Computed values

* NbW [No. 65], (010)-oriented surface, film thickness 9.1 Å: PBE density of states within about 0.2 eV of the Fermi level 0.888 states/eV per atom
* InGa3Se3S [P3m1], Zn substituting for Ga (next to 1 In and 3 Se), 1 in 12: PBE+D3(BJ) lattice constant a 3.813 Å, lattice constant c 15.59 Å, mean distance from the doped site to its 4 nearest neighbours 2.483 Å, change in volume per atom -1.395 %
* ordered Mg0.5Zn0.5Br2 [No. 10]: GLLB-SC (remark: doubtful) mean electron effective mass 0.75 electron masses
* WC-type tantalum mononitride, (11-20)-oriented surface, film thickness 4.4 Å: PBE density of states within about 0.2 eV of the Fermi level 1.005 states/eV per atom
* chalcopyrite copper indium diselenide, neutral copper-on-indium antisite defect (CuIn), 32-atom simulation cell, with respect to the elemental phases: MACE-MPA-0 (machine-learned potential) formation energy 0.96 eV
* skippenite (Bi2Se2Te) [R-3m], sheet, 2 layers: r2SCAN+D4 ionization potential 5.83 eV
* MgZn2S3 [Cm], (010) surface, 11.5 Å film: SCAN electron affinity 2.96 eV
* WMo2Si6 [No. 21], (001)-oriented surface, film thickness 13.2 Å: PBEsol work function 4.28 eV
* MgZn2O3 [No. 156], neutral oxygen-site vacancy (VO) (site 3 of 6), cell size N_atoms = 36: optB86b-vdW calculated widest gap near the Fermi level 1.136 eV, calculated gap between filled and empty levels 1.136 eV [expt.: MgZn2O3 (alloy, P63mc): band gap = 3.99 eV (film, optical transmission)]
* PbSnSSe [No. 160], neutral tin-on-selenium antisite defect (SnSe), 28-atom simulation cell, with respect to the elemental phases: MACE-MPA-0 (machine-learned potential) formation energy 1.90 eV
* tantalum(V) nitride [No. 63], (010)-oriented surface, film thickness 10.2 Å: RPBE electron affinity 4.63 eV
* ordered WS0.5Se1.5 [No. 12], two-dimensional crystal, 2-layer stack: r2SCAN+D3(BJ) mean distance to the nearest neighbour 2.468 Å, height between the outermost atoms 9.977 Å, mean spacing of the layers 6.554 Å
* MgTiAgTl [No. 216]: r2SCAN density of states at the Fermi level 0.653 states/eV per atom
* ordered Hf0.6Zr0.4N [No. 71]: PET-OMAD-S (machine-learned potential) (remark: without LO-TO splitting) highest zone-center phonon frequency 561 cm⁻¹
* AgIn [C2/m], (100) surface, 12.2 Å film: PBE (remark: doubtful) density of states within about 0.2 eV of the Fermi level 0.323 states/eV per atom
* GeSi2C2Sn [P3m1]: PET-OMAD-S (machine-learned potential) elastic constant C44 59.09 GPa
* ordered In0.5Ga0.5P [No. 156], (11-20)-oriented surface, film thickness 4.0 Å: PBE ionization potential 5.66 eV
* alpha-copper(I) tetrachloroaluminate, neutral copper-site vacancy (VCu), cell size N_atoms = 24: PBEsol net spin moment of the cell 1 μB, largest spin moment on one atom 0.240 μB
* ordered Cd0.5Zn0.5Te [No. 156], (11-20)-oriented surface, film thickness 6.6 Å: SevenNet-0 (machine-learned potential) surface energy 0.16 J/m²
* TiCoSi4 [No. 38]: r2SCAN+rVV10 (remark: doubtful: it includes the strain energy of another functional's geometry) formation energy -0.22 eV per atom
* elemental silver, (111)-oriented surface, film thickness 7.2 Å: PBE work function 4.59 eV [expt.: work function = 4.6 eV (fcc, (111) face, 300 K, UPS secondary electron cutoff)]
* K2PbP3 [R-3m]: LDA highest zone-centre vibration of the computed cell 187.6 cm⁻¹
* SnSi [P63mc]: PBEsol volume 26.9 Å³ per atom
* Ga6P3Sb2As [No. 5], (100)-oriented surface, film thickness 6.1 Å: PBE electron affinity 4.57 eV
* Ti2CN [No. 166], substitutional oxygen on the nitrogen site (ON), sublattice concentration 1/7: PBEsol lattice constant a 3.002 Å, lattice constant c 14.78 Å, mean distance from the doped site to its 6 nearest neighbours 2.183 Å, change in volume per atom 0.244 %
* MoRu2IrO8 [No. 6]: MACE-MPA-0 (machine-learned potential) transverse speed of sound in a polycrystal 3.086 km/s, elastic Debye temperature 460.8 K
* Sr6N2BiSb [No. 225]: PBEsol (remark: doubtful: the gap is so narrow that the bands may be inverted) mean electron effective mass 0.18 electron masses
* B2 AlRu, (110)-oriented surface, film thickness 10.5 Å: BLYP (remark: doubtful: it includes the strain energy of another functional's geometry) surface energy 1.50 J/m²
* MgZnBiSbN4 [No. 119]: MACE-MPA-0 (machine-learned potential) formation energy 0.26 eV per atom
* Ga5AlN6 [No. 157]: PBE calculated band gap 2.09 eV
* CoNbO4 [No. 12], (110)-oriented surface, film thickness 7.2 Å: PBEsol electron affinity 5.52 eV
* rutile chromium dioxide [No. 136], (100)-oriented surface, film thickness 6.6 Å: PBEsol work function 6.04 eV